Calculated properties

- D022 Mn3Ga (I4/mmm, #139), +3% [100] uniaxial strain, lateral dimensions fixed: DFT-PBEsol N(E) within ~0.2 eV of E_F 0.841 states/eV per atom, mean magnitude of the group velocity on the Fermi surface 2.814 10⁵ m/s, spin polarisation near the Fermi level -49.89 %, maximum local spin moment 2.624 μ_B, tension-positive uniaxial stress 5.760 GPa; vs measured: unstrained Mn3Ga (I4/mmm): ordered moment 3 μB (powder, for Mn, neutron diffraction)
- GePb2C2Sn (Imm2): PET-MAD-S 1.6 (machine-learned potential) (remark: without LO-TO splitting) maximum zone-center phonon frequency (no LO-TO splitting) 534 cm-1